Compound & Symmetry & Case & experimental value & Method & Calculated largest energy gap near the Fermi level [eV] & Calculated energy gap between occupied and unoccupied states [eV] \\
\hline
Cl2Hg3Te2 & I213 & I_Te, 1 in 8 & undoped Cl2Hg3Te2 (I213): band gap = 2.6 eV & hybrid DFT (HSE06) & 2.281 & 0.000 \\